Compound  Symmetry  System  measured  Functional  Remark  Result
ZrPt2S2Se4  C2/m  -  -  HSE06+D3(BJ)  -  computed band gap 0.85 eV
KNaZn2P2  P-3m1  -  -  r2SCAN  -  volume 21.8 Å³/atom
InGa3P3Sb  R3m  -  -  PBEsol  -  formation energy -0.19 eV/atom
ordered Ga0.25Al0.75N  R3m  -  Ga0.25Al0.75N (alloy, P63mc): band gap = 5.2 eV (film, doped, 295 K, photoluminescence)  RS-DDH  -  computed band gap 4.73 eV
Fr4Au4Se3S  Imm2  at 3 GPa  -  TASK  -  computed smallest direct gap 3.086 eV
Sc2SnSe4  C2/m  -  -  LDA  -  volume 24.9 Å³/atom
Bi4As2TeSe3  Cm  -  -  r2SCAN  -  formation energy -0.23 eV/atom
In2Al2AsP3  P-4m2  -  -  PET-OMAD-S (machine-learned potential)  -  volume 23.4 Å³/atom
ordered NaCl0.5Br0.5  P4/mmm  -  -  HSE06  -  density 2.709 g/cm³; mean distance to the nearest neighbour 2.911 Å; lattice constant a 4.121 Å; lattice constant c 5.822 Å; mean distance from the Na site to its 6 nearest neighbours 2.913 Å
Ag3VTe4  P-43m  +2% biaxial strain in the (110) plane  -  HISS  without LO-TO splitting  highest zone-center phonon frequency 280 cm-1
Ca2ZnC3N6  C2/m  at 16 GPa  -  HISS+SOC  -  computed smallest direct gap 5.774 eV
BaAsF  Cmcm  +2% biaxial strain in the (001) plane  -  HSE06  -  computed band gap 0.00 eV
ZrAs2O6F2  P-3m1  -  -  SevenNet-0+D3(BJ) (machine-learned potential)  without LO-TO splitting  highest zone-center phonon frequency 971 cm-1
AuNa2Ag  I-4m2  -  -  PBEsol  -  volume 19.7 Å³/atom
MgLu3Y2  P4/mmm  -  -  SevenNet-l3i5 (machine-learned potential)  -  shear modulus (Hill average) 15.52 GPa; Young's modulus (Hill average) 41.92 GPa; elastic constant C11 62.15 GPa; elastic constant C12 34.25 GPa; elastic constant C13 41.97 GPa; elastic constant C33 60.87 GPa
CoGe2  Cmce  -  -  PBEsol  -  volume 14.0 Å³/atom
LuSeF  P-6m2  -  -  WC  doubtful: it includes the strain energy of another functional's geometry  energy relative to the P4/nmm structure 12.40 meV/atom
Rb2CrF5  P4/mmm  -  Rb2CrF5 (Pnma): volume = 16.11 Å³/atom (diffraction)  HSE06  -  volume 19.4 Å³/atom
Pb2Si3  C2/m  -  -  r2SCAN  without LO-TO splitting  highest zone-center phonon frequency 470 cm-1
CuGaW2O6  R3  -  -  HSE06  -  density of states within about 0.2 eV of the Fermi level 0.382 states/eV per atom
Ta2Cu3IrAl2  P4mm  -  -  PBEsol  -  formation energy -0.29 eV/atom
YMoO3  Pnma  +2.4% uniaxial strain along [001], other dimensions held  -  HSE06  not the ground state  mean distance to the nearest neighbour 2.145 Å; shortest distance from Y to its first shell of neighbours 2.247 Å; longest distance from Y to its first shell of neighbours 2.821 Å
Ca2AuSb  P4/mmm  -  -  PET-OMat-S (machine-learned potential)  -  elastic constant C44 22.94 GPa; Poisson's ratio (Hill average) 0.265; longitudinal speed of sound in a polycrystal 3.449 km/s; transverse speed of sound in a polycrystal 1.949 km/s; elastic Debye temperature 216.2 K
Ba2Sc2Ag2S4TeSe  Amm2  -  -  LDA  -  computed band gap 0.62 eV
Te4Sb3AsSe2  Cm  -  -  r2SCAN+D3(BJ)  -  formation energy -0.15 eV/atom
In2Ti2O7  C2/m  -3% biaxial strain in the (001) plane  -  HSE06  -  computed smallest direct gap 4.904 eV; energy relative to the unstrained cell 17.98 meV/atom; mean in-plane stress, positive in tension -7.183 GPa
Ta4NiIr7  C2/m  -  -  HSE06  -  volume 14.9 Å³/atom
GaAlNP  P3m1  -  -  r2SCAN  -  lowest optical phonon at the zone centre (negative if imaginary) 73.69 cm⁻¹
SrLa2TiO6  R-3  -  -  r2SCAN+rVV10  doubtful  mean electron effective mass 1.96 m_e
Sn7Se2Te5  C2/m  +1.5% shear strain between [100] and [010]  -  r2SCAN  -  mean distance to the nearest neighbour 3.055 Å; shortest distance from Se to its first shell of neighbours 2.996 Å; longest distance from Se to its first shell of neighbours 3.213 Å
KNaTiF6  P312  -  -  r2SCAN  -  computed smallest direct gap 5.658 eV
In3BN2P2  P-4m2  -1.5% biaxial strain in the (001) plane  -  r2SCAN  -  density of states within about 0.2 eV of the Fermi level 0.115 states/eV per atom; energy relative to the unstrained cell 3.939 meV/atom; mean in-plane stress, positive in tension -2.501 GPa